Simulation summary

crystal  space group  theory  cell volume per atom [A^3/atom]  experimental value
low-temperature phase MnBi  P63/mmc  optB88-vdW  23  volume 24.50 Å³/atom (diffraction)
Ba3In2O6  I4/mmm  PBEsol  17  volume 17.29 Å³/atom (diffraction)
Ni3Ag3Ga2  Pmmm  MACE-MPA-0 (machine-learned potential)  14  -
SrCu2Ge2  I4/mmm  LDA  17  -